Computed values

A (110) slab of tetragonal NdPtSi in I4_1md was studied in r2SCAN, where its work function equals 3.72 eV.
cubic VFe in Fd-3m was studied in r2SCAN, where its volume equals 12.3 Å³ per atom. Measurements on VFe (Pm-3m) find a volume of 12.32 Å³/atom (diffraction).
Within r2SCAN, monoclinic CuNb4Te2Se6 in C2/m is found to have a net magnetic moment of 0.00 μB per atom.
A (121) slab of orthorhombic Zr3Ni4Ge4 in Immm (spin-unpolarized) was studied in r2SCAN, where its surface energy equals 1.64 J/m².
trigonal GdZnAlGe2 in P3m1 was studied in r2SCAN+rVV10, where its formation energy equals -0.51 eV per atom.
Within r2SCAN+rVV10, beta-barium orthotitanate is found to have a formation energy of -3.35 eV per atom. Experiment gives it a formation enthalpy of -2243 kJ/mol.
Within r2SCAN, tetragonal KMgP in P4/nmm is found to have an energy of the cheapest swap of two unlike atoms of 3.85 eV.
Pb on Bi's site in Bi2SiO5 in Cmc21 was studied in derived from HSE06, and from the study of a defect (r2SCAN, against HSE06's band edges, with one trapped carrier's self-interaction removed), where its distance of the dopant's acceptor level from the nearer band edge equals 1.09 eV.
Within r2SCAN, orthorhombic dicalcium ruthenate in Pbca is found to have an elongation of the equilibrium shape of 1.02, a flatness of the equilibrium shape of 1.25, a share of the equilibrium shape on its main form of face of 40 %, a mean surface energy of the equilibrium shape of 1.058 J/m² and a formation energy of a 5 nm particle of -2.265 eV per atom.
A (210) slab of tetragonal MgZr2Be2 in P4/mbm was studied in r2SCAN, where its work function equals 4.36 eV.
Within learned potential, on a structure that it relaxed and DFT didn't, the (312) surface of Fe5Ni7 in C2/m (slab: large) is found to have an adsorption energy of C by a learned potential, on a structure that it relaxed and DFT didn't of 2.20 eV, an adsorption energy of O by a learned potential, on a structure that it relaxed and DFT didn't of -0.40 eV and an adsorption energy of C less that of O by a learned potential, on a structure that it relaxed and DFT didn't of 2.60 eV.
Within r2SCAN, monoclinic Th5Co2 in C2/c is found to have a shear modulus of 28 GPa and a Young's modulus of 73 GPa.
Within PBEsol, tetragonal Ti4AlBi2 in I4/mcm is found to have a shear modulus of 38 GPa and a Young's modulus of 99 GPa.
monoclinic Nb3Rh7 in C2/m was studied in r2SCAN+rVV10, where its bulk modulus equals 269 GPa.
A (110) slab of orthorhombic Y2NiGaSi5 in Amm2 (spin-unpolarized) was studied in r2SCAN, where its surface energy equals 1.20 J/m².
Within r2SCAN, monoclinic LiLaSe2 in P2_1/c is found to have a bulk modulus of 54 GPa.
monoclinic FeCo6 in C2/m was studied in r2SCAN, where its density equals 8.76 g/cm³, its energy above competing phases equals 6 meV/atom, its cohesive energy equals 4.77 eV/atom and its states at Fermi level equals 0.86 per eV per atom.
A (100) slab of monoclinic Ag2CdSnSe2S2 in C2 was studied in r2SCAN, where its ionization potential equals 5.43 eV.
Within r2SCAN, a (0001) slab of rhombohedral Li2Mg2Cu in R-3m is found to have a surface energy of 0.73 J/m².
orthorhombic Sr4FePtO8 in Cmmm was studied in r2SCAN, where its net magnetic moment equals 0.00 μB per atom.
Within HSE06, cubic hafnium oxysulfide in P2_13 is found to have a computed least direct gap of 4.78 eV and a computed band gap with spin-orbit coupling of 3.89 eV.
monoclinic Zr2Mn3Ni4 in C2/m was studied in r2SCAN, where its shear modulus equals 56 GPa and its Young's modulus equals 147 GPa.
A (31-1) slab of monoclinic Cs3GeTe3 in C2/c was studied in r2SCAN+rVV10 (remark: may be polar), where its surface energy equals 0.33 J/m².
Within HSE06, SrNb2O6 in P21/c is found to have a computed least direct gap of 4.53 eV. Experiment gives SrNb2O6 (P21/c) a band gap of 4.18 eV (powder, UV-vis diffuse reflectance absorption edge).